Computed values

According to DFT (PBEsol), rubidium magnesium zinc fluoride (Rb2MgZnF6) in P4/mmm, tetragonal (+0.75% biaxial strain in the (001) plane) has a strain energy of 0.472 meV/atom.

At the DFT (PBEsol) level, Pb4S3Se in Pmmm, orthorhombic shows a volume of 26.4 Å³ per atom.

According to PBE+D3(BJ), InAlPAs in R3m, rhombohedral has a volume of 24.2 Å³ per atom.

According to DFT (r2SCAN), tin silicide (SnSi2) in I4/mmm, tetragonal (remark: doubtful: it includes the strain energy of another functional's geometry) has an energy relative to the P-3m1 phase of 355.9 meV/atom.

At the PET-OMat-S (machine-learned potential) level, scandium aluminum nitride (ScAlN2) in R-3m, rhombohedral (remark: without LO-TO splitting) shows a highest phonon wavenumber at q = 0 (without LO–TO splitting) of 666 cm^-1.

According to DFT (r2SCAN), CdZn3O4 in R3m (+0.75% biaxial strain in the (0001) plane) has a theoretical bandgap energy of 0.51 eV. When CdZn3O4 (alloy, P63mc) is measured, the band gap is 2.46 eV (film, near-band-edge luminescence).

At the GW (G0W0 from PBE) level, lanthanum scandium oxide (LaScO3) in P-3m1, trigonal shows a theoretical smallest valence-to-conduction band gap at the same k-point of 4.903 eV. Experimentally, LaScO3 (Pnma) has a band gap of 6.0 eV (onset of optical conductivity).

According to DFT (PBE), CuInAl intermetallic in F-43m, cubic has a volume of 18.9 Å³ per atom.

According to DFT (PBEsol), lead zirconium titanium oxide (Pb3ZrTi2O9) in Pmm2, orthorhombic (-3% biaxial strain in the (010) plane) has a volume of 12.8 Å³ per atom.

According to rSCAN, hcp Cu has a density of electronic states g(E) within roughly 0.2 eV on either side of the Fermi level of 0.309 states/eV per atom and an average Fermi velocity of 10.29 10⁵ m/s.

According to DFT (r2SCAN), Zn2TeS in P-4m2, tetragonal has a theoretical bandgap energy of 1.46 eV. In experiments on ZnS0.5Te0.5 (alloy), the band gap is 2.36 eV.

At the DFT (PBEsol) level, CrTiHfN3 in P3m1 (+1.2% uniaxial strain along [0001]) shows a mean strain normal to the load axis of -0.311 %.

According to HSE06@PBE, potassium calcium iodide (KCaI3) in P4/mbm, tetragonal (on the lattice of KSrI3) has a theoretical smallest valence-to-conduction band gap at the same k-point of 4.418 eV.

At the DFT (PBE) level, MgNi3O4 in R-3m (at 1.5 GPa) shows a net magnetization of 0.00 Bohr magnetons per atom.

According to HSE06@PBE, tin carbide (SnC) in P3m1, trigonal has a theoretical bandgap energy of 1.41 eV.

According to DFT (PBE), PbBi intermetallic in C2/m, monoclinic (+1% uniaxial strain along [100]) has a longest Pb bond length in the first coordination shell of 3.418 Å and a mean strain normal to the load axis of -0.480 %.

According to rev-vdW-DF2, moncheite (PtTe2) (-1% biaxial strain in the (10-10) plane) has a volume of 25.6 Å³ per atom. In the lab, unstrained PtTe2 (P-3m1) shows a volume of 24.43 Å³/atom (diffraction).

At the DFT (PBEsol) level, Al4PAs2Sb in Pmm2, orthorhombic (+3% biaxial strain in the (001) plane, other dimensions held) shows a strain energy of 19.37 meV/atom and an average in-plane normal stress (+ tensile, − compressive) of 4.147 GPa.

According to DFT (PBE), B2NP in P3m1 has a B_0 of 214 GPa.

At the optB88-vdW level, titanium sulfide (TiS3) in P2_1/m, monoclinic shows a B_0 of 46 GPa.

At the DFT (LDA) level, HfNbNi2 in P4/mmm (at 6 GPa) shows a density of states at the Fermi level of 1.012 states/eV per atom.

At the PBE+D3(BJ) level, Cu2AsBr in P3m1, trigonal shows a density of electronic states g(E) within roughly 0.2 eV on either side of the Fermi level of 0.339 states/eV per atom and an average Fermi velocity of 5.164 10⁵ m/s.

According to PBE0, tungsten sulfide (WS2) in P6_3/mmc, hexagonal (+3% uniaxial strain along [11-20], other dimensions held) has a theoretical bandgap energy of 2.15 eV. In the lab, unstrained WS2 (P63/mmc) shows a band gap of 1.4 eV (bulk, indirect).

According to PBE+D3(BJ), In2SeS in P-6m2, hexagonal (remark: without LO-TO splitting) has a highest phonon wavenumber at q = 0 (without LO–TO splitting) of 272 cm^-1.